{"compound": "Pb3ZrTi2O9", "space_group": "#99", "system": "+1.2% biaxial strain parallel to (100)", "method": "PBE", "c-axis lattice parameter [Å]": 14.30, "D_calc [g/cm^3]": 7.188, "average nearest-neighbour interatomic distance [Å]": 2.033, "shortest O nearest-neighbour distance [Å]": 1.736, "maximum distance from O to its first-shell neighbors [Å]": 2.091, "out-of-plane strain normal to (100) [%]": -0.860}
{"compound": "platinum silicide", "space_group": "#216", "method": "PET-OMat-S (machine-learned potential)", "volume [Å^3/atom]": 20, "measured": "PtSi (Pnma): volume = 14.95 Å³/atom (diffraction)"}